KNaTeBrCl₅ (P1) by DFT (PBEsol) -> volume per atom 31.9 Å3/atom
CdO (R3m), +2% uniaxial strain along [0001] by DFT (PBEsol) -> volume per atom 16.2 Å3/atom [experimental value: unstrained CdO (Fm-3m): volume = 12.95 Å³/atom (diffraction)]
CSi3 (P2/m) by PET-OMat-S (machine-learned potential) -> volume per atom 13.8 Å3/atom
C49-TiSi₂ by PET-OMat-S (machine-learned potential) -> volume per atom 14.4 Å3/atom [experimental value: TiSi2 (Fddd): volume = 14.14 Å³/atom (diffraction)]
Ag₄SnBi (F4̄3m) by hybrid DFT (HSE06) -> volume per atom 21.4 Å3/atom
CaTa₂O₆ (P4/mmm) by DFT (PBEsol) -> volume per atom 13.4 Å3/atom [experimental value: CaTa2O6 (Pnma): volume = 12.41 Å³/atom (diffraction)]
Pt₃InC (Pm3̄m) by DFT (r2SCAN) -> volume per atom 15.1 Å3/atom
Zn₄SSeTe₂ (I4̄2m) by PBE0 -> volume per atom 25.0 Å3/atom
NbPtGa (F-43m) by SCAN -> volume per atom 17.8 Å3/atom
Zn₃Se₂Te (Imm2) by hybrid DFT (HSE06) -> volume per atom 25.0 Å3/atom
AlIn₂GaO₆ (P6̄m2) by DFT (PBEsol) -> volume per atom 11.2 Å3/atom
RbMgAs₃O₆ (R3) by DFT (r2SCAN) -> volume per atom 18.5 Å3/atom